Calculated properties

r²SCANh predicts that TiSnO$_{3}$ (R3m) has a calculated band gap of 2.52 eV. When TiSnO3 (R-3) is measured, the band gap is 1.82 eV (powder, diffuse reflectance). DFT-HSE06 predicts that KBeAlAs$_{2}$ (I-4m2) has a calculated band gap of 1.86 eV. DFT-HSE06 predicts that Pd$_{3}$SnO$_{8}$ (Pm) has a calculated band gap of 2.54 eV. r²SCAN+rVV10 gives SiO(SO$_{3}$) (Pnma) a calculated band gap of 5.51 eV. DD-RSH-CAM predicts that MgAl$_{3}$ON$_{3}$ (Pmn2$_{1}$) has a calculated band gap of 5.64 eV. G0W0 with spin-orbit coupling gives LaSbS$_{4}$ (Pc) a calculated band gap of 0.48 eV. DFT-r2SCAN gives ordered In$_{0.5}$Al$_{1.5}$O$_{3}$ (Pna2$_{1}$) a calculated band gap of 4.13 eV. DFT-HSE06 predicts that BP (P63mc) has a calculated band gap of 2.07 eV. As measured, BP (sphalerite) has a band gap of 2.1 eV (298 K, approximate). r²SCAN+rVV10 gives half-Heusler TaIrGe a calculated band gap of 1.17 eV. In experiments on it, the band gap is 1.64 eV (cubic half-Heusler (LiAlSi-type), ceramic, 300 K, UV-vis diffuse reflectance). DD-r²SCANH with spin-orbit coupling predicts that rubidium niobate (RbNbO$_{3}$) (P4mm) has a calculated band gap of 4.22 eV. GW (G0W0 from r²SCAN) gives aluminum orthoborate (AlBO$_{3}$) (C2/c) a calculated band gap of 8.57 eV. G0W0 with spin-orbit coupling gives Cd2GeSiAs2P2 (P1) a calculated band gap of 1.54 eV. DFT-r2SCAN predicts that NbIr$_{2}$B$_{2}$ (Imm2) has a calculated band gap of 0.00 eV. DFT-r2SCAN predicts that chalcopyrite copper aluminum disulfide has a calculated band gap of 2.26 eV. When it is measured, the band gap is 3.5 eV (chalcopyrite). DFT-r2SCAN predicts that TaSbO$_{4}$ (C2/c) has a calculated band gap of 2.92 eV. Measurements on TaSbO4 (phase not stated) find a band gap of 3.7 eV (powder). r²SCAN+U gives Li₃UF₆ (P2₁/m, monoclinic) a calculated band gap of 2.44 eV.